First-principles data

## AlRbGeO4 (P31c), (0001)-oriented surface
r²SCAN results
remark: may be polar
surface energy: 1.3 J/m²

## Zn4Se3Br2 (I-4m2)
r²SCAN+rVV10 results
net moment: 0.0 μB per atom

## Sn3AlTi5 (P63/mcm)
r²SCAN results
net moment: 0.0 μB per atom

## NaTi2(PO4)3 (sodium titanium phosphate) (R-3c)
r²SCAN results
bulk modulus: 118 GPa

## GeF2 (germanium difluoride) (Pnma), start: r²SCAN
G0W0 from r²SCAN results
least direct gap by G0W0 from r2SCAN: 7.24 eV
excess of the least direct gap over the band gap by G0W0 from r2SCAN: 0.27 eV

## ZrGd2O5 (Cmcm)
r²SCAN, with HSE06's ε∞ results
highest vibration at Γ, with the longitudinal shift: 758 cm⁻¹

## ZnGeSe3 (P2221), (100)-oriented surface
r²SCAN results
surface energy: 0.5 J/m²

## Y2Ba3O6 (Cmce)
r²SCAN results
volume: 19 Å³ per atom

## InAs3O9 (P21/c)
r²SCAN results
volume: 16 Å³ per atom

## alpha-vanadium oxysulfate, (001)-oriented surface
r²SCAN+U+rVV10 results
surface energy: 0.4 J/m²

## CsNbOF4 (C2)
rev-vdW-DF2 results
density: 4.23 g/cm³
energy above competing phases: 16 meV/atom

## Bi2MgO6 (magnesium bismuthate) (P-31m)
r²SCAN results
energy of formation: -1.3 eV per atom

## Li2Cs3SiSe2 (P-42m), (001)-oriented surface
band alignment in G0W0 (on r²SCAN's bands) results
ionisation energy by G0W0: 2.23 eV
electron affinity by G0W0 at the most stable face: -0.40 eV

## anti-K2NiF4-type Ca4P2O
r²SCAN results
volume: 22 Å³ per atom

## Re2BiO6 (C2/c)
r²SCAN+rVV10 results
density: 10.38 g/cm³
energy above competing phases: -14 meV/atom
cohesive energy: 5.62 eV/atom
states at Fermi level: 0.25 per eV per atom

## IrOsNbMg (F-43m)
r²SCAN results
net moment: 0.0 μB per atom

## Ba2Sr3Ca(BO3)4 (P2/m)
an estimate of Ce³⁺'s light (r²SCAN+U ΔSCF and a learned potential's force constants, scaled to measurement) results
estimated energy of Ce³⁺'s 5d-4f emission: 2.45 eV

## AlCoLa (C2/m), (100)-oriented surface, spin-unpolarized
r²SCAN results
work function: 3.1 eV

## Na2CaO4 (P21/c)
derived from HSE06, and from the study of self-trapping (r²SCAN, with the carrier's self-interaction removed), with any spin-orbit correction results
calculated band gap, with any spin-orbit shift, less the depth of the self-trapped hole's level: 1.58 eV

## HfSc3CsGeN3 (Cmcm)
GGA-PBEsol results
volume: 18 Å³ per atom

## Rh3LiO6 (Cm)
r²SCAN results
volume: 10 Å³ per atom

## Fe2TaSc (Fm-3m)
r²SCAN results
energy of formation: 0.0 eV per atom

## Sn8TlLi6Br24 (C2)
HSEsol results
energy of formation: -1.0 eV per atom

## Y2BeB2O7 (P-421m)
HSE06 results
calculated least direct gap: 7.14 eV